Calculated properties

| Crystal | Symmetry | Case | expt. | Functional | Remark | V/N [Å³/atom] |
|---|---|---|---|---|---|---|
| La2Ni2SnSiN2 | P4mm | 1 + 1 superlattice | - | r2SCAN+rVV10 | - | 17 |
| chalcopyrite cadmium silicon arsenide | - | - | - | HSE06 | - | 24 |
| monoclinic Sc4Fe4Si3Ge | Pm | - | - | PET-OMat-S (machine-learned potential) | - | 15 |
| orthorhombic CoAgCu4 | Amm2 | m/n superlattice, m = 1, n = 1 | - | PBEsol | - | 12 |
| monoclinic Nb2AlGa | P2/c | m/n superlattice, m = 2, n = 2 | - | PET-OMat-S (machine-learned potential) | - | 17 |
| orthorhombic Ba2AgIrS4 | Amm2 | m/n superlattice, m = 2, n = 2 | - | HSE12+SOC | - | 26 |
| β-Ti3Au | - | - | volume = 16.54 Å³/atom (diffraction) | PET-OMAD-S (machine-learned potential) | - | 16 |
| monoclinic BaSrAg4Pd2 | C2/m | m/n superlattice, m = 2, n = 2 | - | PBEsol | - | 22 |
| rhombohedral Sc2Os3Co | R-3m | - | - | PBEsol | - | 15 |
| monoclinic potassium tetrachloroaurate (KAuCl4) | C2/c | - | KAuCl4 (P21/c): volume = 27.61 Å³/atom (diffraction) | HSE06 | - | 30 |
| rhombohedral ZrTiIr6 | R-3m | m/n superlattice, m = 2, n = 2 | - | MACE-MPA-0 (machine-learned potential) | - | 15 |
| Mg2SnSiN4 | Cm | 1 + 1 superlattice | - | SCAN | - | 12 |
| tetragonal WMoRh2 | P4/mmm | - | - | PBEsol | - | 14 |
| cubic Mn2CoIn | F-43m | - | - | r²SCAN | not the ground state | 15 |
| tetragonal PtAg5 | P4/mmm | - | - | PET-MAD-S 1.6 (machine-learned potential) | - | 17 |
| orthorhombic Co4ZrTiSi4 | Pmmn | m/n superlattice, m = 2, n = 2 | - | r²SCAN | - | 13 |
| cubic TiTaNbCo | F-43m | - | - | PET-OMat-S (machine-learned potential) | - | 16 |
| fluorite-type nickel disilicide | - | - | volume = 13.17 Å³/atom (diffraction) | HISS | - | 13 |
| trigonal Zr2PdAuGa2 | P-3m1 | m/n superlattice, m = 2, n = 2 | - | PBEsol | - | 17 |
| orthorhombic Nb5Cu | Cmmm | - | - | PBEsol | - | 17 |
| cubic Pt3Au | Pm-3m | - | - | PBEsol | - | 15 |
| InGa2AsPSb | Pmn21 | 2 + 2 superlattice | - | r²SCAN | - | 26 |
| orthorhombic TaWAs2 | Pmc21 | m/n superlattice, m = 1, n = 1 | - | PBEsol | - | 17 |
| MgSe | P42/mnm | - | - | HSE06 | - | 27 |